First-principles data

rev-vdW-DF2 run on GaBNP (space group P3m1) finished: DOS near EF (about ±0.2 eV) = 0.165 states/eV per atom, mean magnitude of the group velocity on the Fermi surface = 11.53 10⁵ m/s
RPBE run on orthorhombic intermetallic Fe4Co (space group Fmmm, no. 69) finished: DOS near EF (about ±0.2 eV) = 0.779 states/eV per atom, spin polarization near the Fermi level = 9.55 %, largest on-site spin moment = 2.447 μ_B
DFT-LDA run on cubic intermetallic NbV (space group Pm-3m, no. 221) finished: DOS near EF (about ±0.2 eV) = 1.771 states/eV per atom, mean magnitude of the group velocity on the Fermi surface = 4.108 10⁵ m/s, GH = 13.85 GPa, E_Hill = 40.60 GPa, elastic stiffness constant C11 = 285.6 GPa, elastic stiffness constant C12 = 153.9 GPa [experiment: NbV (alloy, Im-3m): shear modulus = 39.7 GPa (Hill average of constants from in-situ neutron diffraction), Young's modulus = 109.7 GPa (Hill average of constants from in-situ neutron diffraction)]
DFT-LDA run on GePb4C5 (space group R3m) finished: DOS near EF (about ±0.2 eV) = 0.260 states/eV per atom
LAK run on monoclinic hafnium tungsten zirconium silicide HfWZr2Si4 (space group Pm, no. 6), on the lattice of HfWTi2Si4 finished: DOS near EF (about ±0.2 eV) = 0.396 states/eV per atom
DFT-LDA run on rhombohedral lithium cadmium tin germanide Li2CdSnGe2 (space group R3m, no. 160) finished: DOS near EF (about ±0.2 eV) = 0.173 states/eV per atom
revPBE run on orthorhombic CHfNW (space group Pmn2_1, no. 31), on the lattice of NbWCN finished: DOS near EF (about ±0.2 eV) = 0.615 states/eV per atom
r²SCAN+rVV10 run on orthorhombic intermetallic Ti2ZnSn (space group Pmmm, no. 47), at 3 GPa finished: DOS near EF (about ±0.2 eV) = 0.653 states/eV per atom, mean magnitude of the group velocity on the Fermi surface = 3.662 10⁵ m/s